## Ti6WO12 (R-3)
MACE-MPA-0 (machine-learned potential) results
remark: without LO-TO splitting
highest-frequency Γ mode without LO–TO splitting: 547 cm^-1

## ordered Ge0.5Sn0.5Se (P4/mmm)
SevenNet-l3i5 (machine-learned potential) results
remark: without LO-TO splitting
highest-frequency Γ mode without LO–TO splitting: 97 cm^-1

## VSi2 (Fddd), -1.5% biaxial strain in the (100) plane
SevenNet-l3i5 (machine-learned potential) results
remark: without LO-TO splitting
highest-frequency Γ mode without LO–TO splitting: 460 cm^-1

## MgBePb2P4 (I-4)
GGA-PBEsol results
remark: without LO-TO splitting
highest-frequency Γ mode without LO–TO splitting: 558 cm^-1

## Cs4BiAsSb4 (Fmm2)
GGA-PBEsol results
remark: without LO-TO splitting
highest-frequency Γ mode without LO–TO splitting: 230 cm^-1

## KYSe2 (R-3m)
r²SCAN results
remark: without LO-TO splitting
highest-frequency Γ mode without LO–TO splitting: 213 cm^-1

## silicon carbide (SiC) (Imm2), biaxially strained by -0.8% in the (100) plane
r²SCAN results
remark: without LO-TO splitting
highest-frequency Γ mode without LO–TO splitting: 920 cm^-1
expt.: unstrained SiC (3C (zinc blende), F-43m): highest zone-centre phonon = 797.5 cm⁻¹ (292 K, FTIR reflectance)

## Ba2TlTaO6 (Fm-3m), +1.6% uniaxial strain along [001]
PET-OMat-S (machine-learned potential) results
remark: without LO-TO splitting
highest-frequency Γ mode without LO–TO splitting: 762 cm^-1

## NbOsP (F-43m)
GGA-PBEsol results
remark: without LO-TO splitting
highest-frequency Γ mode without LO–TO splitting: 260 cm^-1

## ordered Ga0.5Al0.5P0.75Sb0.25 (R3m), under +6.75% shear between [0001] and [1-100]
MACE-MPA-0 (machine-learned potential) results
remark: without LO-TO splitting
highest-frequency Γ mode without LO–TO splitting: 431 cm^-1

## Pt3B2 (R-3c)
GGA-PBEsol results
remark: without LO-TO splitting
highest-frequency Γ mode without LO–TO splitting: 570 cm^-1

## ordered Zr0.5Ti0.5SiO4 (Immm)
r²SCAN results
remark: without LO-TO splitting
highest-frequency Γ mode without LO–TO splitting: 883 cm^-1

## GeHf2Te3 (P-3m1)
r²SCAN results
remark: without LO-TO splitting
highest-frequency Γ mode without LO–TO splitting: 174 cm^-1

## La2TeS (R3m)
GGA-PBEsol results
remark: without LO-TO splitting
highest-frequency Γ mode without LO–TO splitting: 273 cm^-1

## ordered AuGaSe1.5Te0.5 (C2)
GGA-PBEsol results
remark: without LO-TO splitting
highest-frequency Γ mode without LO–TO splitting: 232 cm^-1

## Ta3Al2Si4 (C2)
PET-MAD-S 1.6 (machine-learned potential) results
remark: without LO-TO splitting
highest-frequency Γ mode without LO–TO splitting: 385 cm^-1

## Cs2MoO2S2 (C2/c), -3.6% biaxial strain parallel to (001), zero out-of-plane strain
GGA-PBEsol results
remark: without LO-TO splitting
highest-frequency Γ mode without LO–TO splitting: 879 cm^-1

## ZnSeF (C2), biaxially strained by +2.4% in the (001) plane
GGA-PBEsol results
remark: without LO-TO splitting
highest-frequency Γ mode without LO–TO splitting: 496 cm^-1

## Mg2EuAs2 (P-3m1)
CHGNet 0.3.0 (machine-learned potential) results
remark: without LO-TO splitting
highest-frequency Γ mode without LO–TO splitting: 224 cm^-1

## LaPt3Al2 (P6/mmm)
HSE results
remark: without LO-TO splitting
highest-frequency Γ mode without LO–TO splitting: 371 cm^-1

## LaBi2O4Br (P4/mmm)
GGA-PBEsol results
remark: without LO-TO splitting
highest-frequency Γ mode without LO–TO splitting: 501 cm^-1

## SrHOI (P63mc), at 1.5 GPa
GGA-PBEsol results
remark: without LO-TO splitting
highest-frequency Γ mode without LO–TO splitting: 3558 cm^-1

## Sr2AuP (R-3m)
PBEsol+D3 results
remark: doubtful: it relaxed to a cell whose proportions differ from the given one's by over 8%; without LO-TO splitting
highest-frequency Γ mode without LO–TO splitting: 226 cm^-1

## tantalum phosphide (TaP) (I4_1md), -3.6% [001] uniaxial strain, lateral dimensions fixed
PET-MAD-S 1.6 (machine-learned potential) results
remark: without LO-TO splitting
highest-frequency Γ mode without LO–TO splitting: 414 cm^-1
expt.: unstrained TaP (I41md): highest zone-centre phonon = 411 cm⁻¹ (single crystal, Raman at room temperature)